{"formula": "C26H16O2", "sg": "P21/c", "case": "at 1.5 GPa", "xc": "HSE06+D3", "volume [Å³ per atom]": 9, "lab value": "C26H16O2 (P21/c) at ambient pressure: volume 10.26 Å³/atom (296 K, diffraction)"}